Computed values

Y2SSe2 (P-6m2) | DFT (PBE) | energy of formation -1.7 eV per atom
HfZr2SnO8 (I-42m) | optB88-vdW | calculated band gap 3.7 eV
Pb4SSeTe2 (P3m1) | MACE-MPA-0 (machine-learned potential) | lowest optical phonon at the zone centre (negative if imaginary) 13.35 cm⁻¹
Sn2GeSi2 (Imm2, no. 44), uniaxial strain ε = +2.4% along [100] | DFT (LDA) | density of states within about 0.2 eV of the Fermi level 0.050 states/eV per atom | energy relative to the unstrained cell 4.744 meV/atom | uniaxial stress, positive in tension 2.458 GPa
PtTe2 (P-3m1) | DFT (LDA) | volume 23 Å³ per atom [measured: volume = 24.43 Å³/atom (diffraction)]
SnPd2Ge (Pmn21, no. 31), uniaxial [100] strain of -3%, laterally clamped | TPSS | density of states within about 0.2 eV of the Fermi level 0.240 states/eV per atom
VTaN2 (P3m1, no. 156), (0001) in-plane biaxial strain of -3%, no out-of-plane cell relaxation | DFT (LDA) | density of states within about 0.2 eV of the Fermi level 0.374 states/eV per atom | mean Fermi velocity 2.555 10⁵ m/s
TiW (P21/m), +1.5% biaxial strain in the (001) plane | EAM (force field) (remark: without LO-TO splitting) | top optical phonon 296 cm⁻¹